Computed values

Calculations on a neutral N vacancy (next to 3 Al and 1 In) in In2AlN3 [P63mc] (48-atom cell) with r2SCAN+D3(BJ)-ATM yield a calculated widest gap near the Fermi level of 1.039 eV and a calculated gap between filled and empty levels of 0.000 eV.

With BLYP, we obtain for a neutral H interstitial in Cd5ZnTe6 [Pm] (24-atom cell) a calculated widest gap near the Fermi level of 0.431 eV and a calculated gap between filled and empty levels of 0.000 eV.

In experiments on undoped CuInS2 (I-42d), the band gap is 1.5 eV (optical absorption and thermoreflectance). Calculations on the point defect Tl$_{In}$ in chalcopyrite copper indium sulfide [No. 122] (10% Tl-doped) with HISS yield a calculated widest gap near the Fermi level of 1.756 eV and a calculated gap between filled and empty levels of 1.756 eV.

With hybrid DFT (HSE06), we obtain for the neutral point defect Rb$_{Ag}$ in AgRbF$_{2}$ [No. 166] (supercell of 28 atoms) a calculated widest gap near the Fermi level of 4.374 eV and a calculated gap between filled and empty levels of 4.374 eV.

Calculations on Al$_{2}$Ga$_{5}$InN$_{8}$ [No. 115] with r2SCAN+rVV10 yield a calculated widest gap near the Fermi level of 2.278 eV and a calculated gap between filled and empty levels of 2.278 eV.

With DD-RSH-CAM, we obtain for the neutral point defect Cu$_{i}$ in AcCsSSe [No. 160] (supercell of 28 atoms) (remark: doubtful: the k-mesh, or the interpolation on it, may be too coarse) a calculated widest gap near the Fermi level of 3.292 eV, a net spin moment of the cell of 1 μB and a largest spin moment on one atom of 0.028 μB.

With hybrid DFT (HSE06), we obtain for the neutral point defect V$_{Pb}$ (site 3 of 3) in CdPbS$_{2}$ [No. 1] (supercell of 24 atoms) a calculated widest gap near the Fermi level of 1.544 eV and a calculated gap between filled and empty levels of 0.000 eV.

Calculations on the neutral point defect V$_{I}$ in Ca$_{2}$NI [No. 194] (supercell of 32 atoms) with DFT (LDA) yield a calculated widest gap near the Fermi level of 1.410 eV and a calculated gap between filled and empty levels of 0.000 eV.

With DFT (PBEsol), we obtain for pyrochlore Lu2Ti2O7 [Fd-3m] a calculated widest gap near the Fermi level of 2.580 eV and a calculated gap between filled and empty levels of 2.580 eV.

In the lab, undoped GaS (P63/mmc) shows a band gap of 2.5 eV. Calculations on the point defect Ru$_{Ga}$ in β-gallium(II) sulfide [No. 194] (1 out of 16) with RS-DDH (remark: doubtful) yield a calculated widest gap near the Fermi level of 0.273 eV, a calculated gap between filled and empty levels of 0.000 eV, a net spin moment of the cell of 0.500 μB and a largest spin moment on one atom of 0.382 μB.

With hybrid DFT (HSE06), we obtain for AlGa$_{3}$As$_{2}$Sb$_{2}$ [No. 35] a calculated widest gap near the Fermi level of 0.801 eV and a calculated gap between filled and empty levels of 0.801 eV.

Calculations on the neutral point defect P$_{Ga}$ in AlGaB$_{2}$P$_{4}$ [No. 8] (supercell of 32 atoms) with r2SCAN0 yield a calculated widest gap near the Fermi level of 1.506 eV and a calculated gap between filled and empty levels of 1.506 eV.

With r2SCAN+D3(BJ), we obtain for In substituting for Ga (site 4 of 7) in Ga7AlSe5S3 [P3m1] (1 in 21) a calculated widest gap near the Fermi level of 1.565 eV and a calculated gap between filled and empty levels of 1.565 eV.

With BEEF-vdW, we obtain for the point defect In$_{Hg}$ in HgK$_{2}$Rb$_{2}$P$_{2}$ [No. 166] (1 out of 4) a calculated widest gap near the Fermi level of 0.578 eV and a calculated gap between filled and empty levels of 0.000 eV.

With GW (G0W0 from r2SCAN), we obtain for KLaTi2O6 [Amm2] a calculated widest gap near the Fermi level of 3.460 eV and a calculated gap between filled and empty levels of 3.460 eV.

Calculations on the neutral point defect S$_{Te}$ in a sheet of Ga$_{2}$TeS (supercell of 32 atoms) with HISS yield a calculated widest gap near the Fermi level of 2.411 eV and a calculated gap between filled and empty levels of 2.411 eV.